Calculated properties

1. KScO2 (space group R-3m): HSE06 computed least direct gap 5.90 eV, density 3.53 g/cm³, energy above competing phases -87 meV/atom; vs measured: density 3.46 g/cm³ (α-NaFeO2 type, powder)
2. D024 HfPd3 (space group P63/mmc): r2SCAN shear modulus 90 GPa, Young's modulus 235 GPa
3. VMg7O8 (space group Fm-3m): HSE06 computed band gap 3.08 eV
4. Sb3Te2S2 (space group C2/m), neutral Sb-site vacancy (V_{Sb}): r2SCAN+rVV10 change of the net moment by a vacancy 0.00 μB
5. Sc2Ca2O5 (space group P-3m1): r2SCAN+rVV10 formation energy -3.51 eV per atom
6. Zr9Na2C6O6 (space group C2/m): r2SCAN shear modulus 86 GPa, Young's modulus 210 GPa
7. In2AlSb3 (space group I-4m2): r2SCAN+rVV10 volume 32.7 Å³ per atom
8. Mg2Gd2LiNaSi2O8F4 (space group I41/acd): r2SCAN+U, at the ground state's structure estimated depth of Ce³⁺'s 5d level below the conduction band 0.75 eV
9. RuCeRa2O6 (space group Fm-3m): r2SCAN density 8.49 g/cm³, energy above competing phases 1 meV/atom, cohesive energy 5.72 eV/atom
10. Tc4ThGe2 (space group Pnnm): r2SCAN density 10.73 g/cm³, energy above competing phases 62 meV/atom, cohesive energy 5.95 eV/atom, states at Fermi level 0.63 per eV per atom
11. AlYO3 (space group R-3c): r2SCAN volume 10.1 Å³ per atom; vs measured: AlYO3 (P63/mmc): volume 12.34 Å³/atom (diffraction)
12. RhPSe (space group P213): r2SCAN+rVV10 bulk modulus 165 GPa
13. Mo3Nb4Cu4Se14 (space group R-3): r2SCAN+rVV10 magnetic moment 0.00 μB per atom
14. InMnO4F2 (space group Cmme): r2SCAN+rVV10 density 2.73 g/cm³, energy above competing phases 264 meV/atom, cohesive energy 4.10 eV/atom
15. Hf8CaO17 (space group R3): r2SCAN volume 11.4 Å³ per atom
16. Pt3Ag2Au4 (space group P-3m1): r2SCAN+rVV10 volume 16.3 Å³ per atom